TbBi2O4I (P4/mmm): calculated and measured properties

Volume
- calculated, PBE: 19.07 Å³/atom
- calculated, r2SCAN+rVV10: 18.3 Å³/atom
- calculated, r2SCAN: 18.58 Å³/atom
- lab: 18.33 Å³/atom (diffraction)